Computed values

At the r2SCAN+U level, La2MoO6 in C2/c shows a volume of 14.8 Å³ per atom. Experiment gives La2MoO6 (I-42m) a volume of 14.85 Å³/atom (diffraction).
At the r2SCAN+rVV10 level, AsSe2 in P21/c shows a volume of 25.7 Å³ per atom.
According to r2SCAN+rVV10, Ga7HfSb8 in F-43m has a volume of 29.5 Å³ per atom.
According to r2SCAN+rVV10, Bi4La2O9 in C2 has a volume of 16.6 Å³ per atom.
According to DFT-r2SCAN, Sc6NaN2 in P-3m1 has a volume of 19.6 Å³ per atom.
According to r2SCAN+U, TiNiBa2O6 in P-3m1 has a volume of 14.0 Å³ per atom.
According to DFT-r2SCAN, AlBeFe4Ti2 in P4/mmm has a volume of 12.4 Å³ per atom.
According to r2SCAN+rVV10, GaInN2 in I-42d has a volume of 13.2 Å³ per atom.
According to DFT-HSE06, Cs2BeAlTiO8As in Pc has a volume of 17.1 Å³ per atom.
According to r2SCAN+U, W3Rh2O12 in Pbcn has a volume of 16.4 Å³ per atom.
According to r2SCAN+rVV10, TaTe4S2 in P1 has a volume of 30.0 Å³ per atom.
At the DFT-r2SCAN level, SnPt2Y in P6_3/mmc shows a volume of 20.2 Å³ per atom.
According to r2SCAN+rVV10, Mo16V16O87Te in Cm has a volume of 13.9 Å³ per atom.
According to DFT-r2SCAN, Mo19Si5B16 in P-4m2 has a volume of 10.9 Å³ per atom.
According to DFT-r2SCAN, europium(III) borate in P2_1/m has a volume of 11.8 Å³ per atom. Experimentally, EuBO3 (P-1) has a volume of 11.64 Å³/atom (diffraction).
According to r2SCAN+rVV10, boron monoselenide in R-3m has a volume of 16.2 Å³ per atom.
According to DFT-r2SCAN, OsPTe in P21/c has a volume of 18.8 Å³ per atom.
According to DFT-r2SCAN, Li3Ag2AuGa6O12 in P-31m has a volume of 10.4 Å³ per atom.
According to r2SCAN+rVV10, BiIn3 in Pm-3m has a volume of 27.7 Å³ per atom.
At the DFT-r2SCAN level, Zr2Sc5B13 in Pm shows a volume of 10.7 Å³ per atom.
According to DFT-r2SCAN, ZrHf2ScC2N2 in R-3m has a volume of 12.2 Å³ per atom.
At the DFT-r2SCAN level, Nb3Bi2Rb2CsO12 in R-3m shows a volume of 19.7 Å³ per atom.
At the DFT-r2SCAN level, disilicon dinitride oxide in Cmc2_1 shows a volume of 11.9 Å³ per atom. In experiments on it, the volume is 11.76 Å³/atom (diffraction).
According to DFT-r2SCAN, Zr6AgC3S6 in P-31m has a volume of 18.7 Å³ per atom.